{"compound": "O15 Pb16 S1", "space_group": "Cm, no. 8", "method": "HSE06+D3", "formation energy [eV/atom]": -0.98}
{"compound": "Cd1 In6 Sn4 Sr3", "space_group": "Immm, no. 71", "method": "r²SCAN+rVV10", "formation energy [eV/atom]": -0.38}
{"compound": "DyTaN2", "space_group": "Pnma", "method": "r²SCAN", "formation energy [eV/atom]": -1.66}
{"compound": "Zn8Ge8Te8SO47", "space_group": "P1", "method": "PBE0", "formation energy [eV/atom]": -1.27}
{"compound": "Cu1 N16 Pt7", "space_group": "R-3, no. 148", "method": "r²SCAN", "formation energy [eV/atom]": 0.41}
{"compound": "Mg2 O3 V1", "space_group": "Immm, no. 71", "method": "r²SCAN+U", "formation energy [eV/atom]": -2.74}
{"compound": "L12 ScAl3", "space_group": "Pm-3m", "method": "r²SCAN", "formation energy [eV/atom]": -0.48, "lab value": "formation enthalpy -174 kJ/mol (L12 ordered cubic, 300 K)"}
{"compound": "Li1 Pt3", "space_group": "Pm-3m, no. 221", "method": "r²SCAN", "formation energy [eV/atom]": -0.46}
{"compound": "Co1 Ge2 Zr3", "space_group": "Pnma, no. 62", "method": "r²SCAN", "formation energy [eV/atom]": -0.73}
{"compound": "Al4 Ca1 Gd1", "space_group": "F-43m, no. 216", "method": "r²SCAN", "formation energy [eV/atom]": -0.45}
{"compound": "Ba1 Ni1 O5 Y2", "space_group": "Immm, no. 71", "method": "r²SCAN", "formation energy [eV/atom]": -3.06}
{"compound": "C14 YOs2", "space_group": "P63/mmc", "method": "r²SCAN+rVV10", "formation energy [eV/atom]": -0.31, "lab value": "formation enthalpy -74.4 kJ/mol (powder, direct synthesis calorimetry at 1473 K)"}